Simulation summary

When a neutral Ag-site vacancy (V_Ag) in lanthanum silver hafnium oxide LaAgHf2O6 (Pmn21, orthorhombic) (40-atom supercell, referenced to the pure elements) is calculated with DFT-PBE, the E_form is 0.65 eV. We ran r²SCAN+D3(BJ) on SnF4 (stannic fluoride) (I4/mmm, tetragonal) and found that its volume is 12.9 Å^3/atom. In experiments on it, the volume is 13.01 Å³/atom (diffraction). We ran MACE-MPA-0 (machine-learned potential) on honeycomb sodium iridate and found that its volume is 11.8 Å^3/atom. We ran DFT-PBEsol on the yttrium gold germanide YAuGe (P63mc, hexagonal) and found that its cell length a is 4.419 angstrom, its cell length c is 7.206 angstrom, its density is 9.771 g/cm3, its mean NN distance is 2.731 angstrom and its separation of the closest pair of atoms is 2.619 angstrom. In experiments on YAuGe (P63mc), a = 4.406, c = 7.301 Å (single crystal, 295 K, single-crystal X-ray diffraction). We ran DFT (LDA) on the (100) surface of sodium lanthanum cadmium phosphide NaLaCd4P4 (P2/m, monoclinic) (7.0 Å thick layer) and found that its electron affinity χ is 3.70 eV. We ran DFT (LDA) on alpha-quartz GeO2 (P3121) (remark: doubtful) and found that its mean NN distance is 1.741 angstrom and its separation of the closest pair of atoms is 1.741 angstrom. We ran DFT-PBEsol on B3InN4 (P-43m, cubic) and found that its conduction-band effective mass is 0.92 mₑ. When Ru2PtNi (P3m1) is calculated with DFT-PBEsol, the near-Fermi-level density of states (DOS, window half-width ≈ 0.2 eV) is 1.295 states/eV per atom, the Fermi-surface average of vF is 3.149 10⁵ m/s, the G_Hill is 113.8 GPa, the E_Hill is 302.2 GPa, the C11 is 488.9 GPa and the C12 is 214.2 GPa. When the (010) surface of monoclinic ZrO2 (P21/c) (5.2 Å film) is calculated with DFT-HSE06 (remark: doubtful: the cell's symmetry or starting geometry may have kept it from a lower structure), the electron affinity χ is 1.46 eV. When ZrO2 (phase not stated) is measured, the electron affinity is 2.5 eV. We ran DFT-PBE on LaAu2 (Imma) and found that its cell length a is 4.727 angstrom, its cell length b is 7.399 angstrom and its cell length c is 8.402 angstrom. We ran DFT-PBEsol on the (110) surface of GeSiTi (F222, orthorhombic) (8.4 Å thick layer) and found that its near-Fermi-level density of states (DOS, window half-width ≈ 0.2 eV) is 0.582 states/eV per atom. When MgZn2-type LuOs2 is calculated with DFT-PBEsol, the volume is 17.0 Å^3/atom. We ran DFT-PBEsol on GeO7Sc2Si (Cm, monoclinic) and found that its bulk modulus B is 149 GPa. We ran HSE06+D3(BJ) on a nanosheet of gallium aluminum oxide GaAlO3 (R3m, rhombohedral) (1L) and found that its calculated band gap is 3.07 eV. In the lab, GaAlO3 (alloy, R-3c) shows a band gap of 6.45 eV (film, XPS energy-loss onset). When the indium gallium phosphide In2GaP3 (I-4m2, tetragonal) is calculated with PET-OMAD-S (machine-learned potential), the volume is 23.6 Å^3/atom. When the (0001) surface of D019 GaTi3 (11.5 Å thick layer) is calculated with DFT-r2SCAN, the work function is 4.14 eV. When P3SY4 (Pm-3m, cubic) is calculated with SevenNet-0 (machine-learned potential), the E_form is -1.79 eV atom⁻¹. When the (010) surface of TiSi (Cmmm) (6.3 Å film) is calculated with DFT-PBE, the surface energy is 1.11 J m-2. When the (11-20) surface of CNNb2 (P3m1, trigonal) (6.6 Å thick layer) is calculated with vdW-DF-C09, the work function is 3.65 eV. When a nanosheet of Nb4S2SeTe5 is calculated with DFT-PBEsol (remark: doubtful), the work function is 5.09 eV. We ran LAK on the (11-20) surface of AsIMg2 (R3m, rhombohedral) (4.4 Å thick layer) and found that its electron affinity χ is 3.12 eV. When the (001) surface of diamond-cubic germanium (H-terminated 17.3 Å slab) is calculated with DFT-HSE06, the calculated minimum direct energy gap is 1.119 eV. When a Sc substitutional on W (Sc_W) (next to 6 Se) in Mo2S3Se5W2 (P3m1, trigonal) (on 1 of 6 sublattice sites) is calculated with PBE+D3(BJ), the cell length a is 3.258 angstrom, the cell length c is 24.86 angstrom, the doped-site bond distance d_avg, averaged over the 6 nearest neighbours is 2.596 angstrom and the relative change in mean atomic volume is 1.327 %. When a neutral Te-site vacancy (V_Te) in a sheet of Bi2Se2Te (35 atoms per supercell) is calculated with DFT-PBEsol, the ionization potential is 5.23 eV.